First-principles data

DFT-r2SCAN run on O4 Sb1 Tm1 in P1̄ finished: E_form = -2.68 eV atom⁻¹
DFT-HSE06 run on B2 MgO finished: calculated minimum direct band gap = 5.29 eV [expt.: MgO (Fm-3m): band gap 7.8 eV]
r²SCAN, averaged at 300 K, over all directions run on MgTe2O5 in Pbcn finished: average hole effective mass = 0.68 m_e
DFT-r2SCAN run on Ir2 Lu1 Si1 in I4₁/amd finished: mass density = 14.04 g cm⁻³, energy relative to the most stable decomposition products = -21 meV per atom, cohesive energy per atom = 6.88 eV atom⁻¹, total DOS at the Fermi energy = 0.38 per eV per atom